Lu2KF7 (Cmmm) by r2SCAN meta-GGA (remark: doubtful: two programs disagree under PBEsol) -> volume 16.1 Å³ per atom
SnCeO4 (P4/mmm), -4.5% (001) biaxial strain by SevenNet-l3i5 (machine-learned potential) -> energy relative to the unstrained cell 68.61 meV/atom, mean in-plane stress, positive in tension -19.50 GPa
CdMgSe2 (P4/mmm), on the lattice of CdMgS2 by SevenNet-l3i5 (machine-learned potential) -> lowest optical phonon at the zone centre (negative if imaginary) 35.10 cm⁻¹
SrBaNI (P-6m2) by GGA-PBEsol -> mean electron effective mass 0.64 electron masses
chalcostibite CuSbS2 (Pnma), under 6 GPa pressure by BEEF-vdW -> volume 19.8 Å³ per atom [expt.: CuSbS2 (Pnma) at ambient pressure: volume = 20.69 Å³/atom (diffraction)]
BaTiO3 (Amm2), +3% shear strain between [010] and [001] by LDA+U -> calculated smallest direct gap 2.986 eV [expt.: unstrained BaTiO3 (tetragonal, P4mm): smallest direct gap = 3.05 eV (single crystal, 298 K, from k^2 extrapolation, optical absorption edge)]
AlYLa2O6 (R-3) by GGA-PBEsol -> formation energy -3.40 eV per atom
In5Al3P8 (Cm) by GGA-PBEsol -> lowest optical phonon at the zone centre (negative if imaginary) 47.14 cm⁻¹
Cs2SrF4 (I4/mmm) by r2SCAN+D4 (remark: without LO-TO splitting) -> highest zone-center phonon frequency 377 cm⁻¹
ScTaB4 (Immm) by MS0 (remark: doubtful: it includes the strain energy of another functional's geometry) -> formation energy -0.84 eV per atom
SrIrO6I (P312) by SevenNet-l3i5 (machine-learned potential) -> volume 15.2 Å³ per atom
AlGa4N2As3 (R3m) by r2SCAN meta-GGA -> density of states within about 0.2 eV of the Fermi level 0.080 states/eV per atom
Pd3Pt6ScY2 (C2/m), +1.5% (010) biaxial strain by DFT-LDA -> calculated band gap 0.00 eV
ordered ZnS0.75Se0.25 (Pmm2) by r2SCAN+D4 (remark: without LO-TO splitting) -> highest zone-center phonon frequency 334 cm⁻¹
ZrSi2C3 (Imm2), +3% [010] uniaxial strain by HSE06 hybrid DFT -> lowest optical phonon at the zone centre (negative if imaginary) 181.2 cm⁻¹
CaCl2 (Fm-3m) by r2SCAN meta-GGA -> volume 25.1 Å³ per atom [expt.: CaCl2 (Pnnm): volume = 28.09 Å³/atom (diffraction)]